DFT results

With PBE+U, we obtain for ZrMnO3 (R3c) an average volume per atom of 12.5 Å³ per atom.

With WC, we obtain for gamma-TiH (P42/mmc) (-2.4% biaxial strain in the (001) plane) an average volume per atom of 9.4 Å³ per atom.

With PBEsol, we obtain for rock-salt vanadium monocarbide (Fm-3m) an average volume per atom of 8.8 Å³ per atom. In experiments on VC (Fm-3m), the volume is 9.14 Å³/atom (diffraction).

With PBE, we obtain for cubic Cs3AlF6 (Fm-3m) (-1% uniaxial strain along [111]) an average volume per atom of 20.9 Å³ per atom. Measurements on unstrained Cs3AlF6 (Fm-3m) find a volume of 20.26 Å³/atom (diffraction).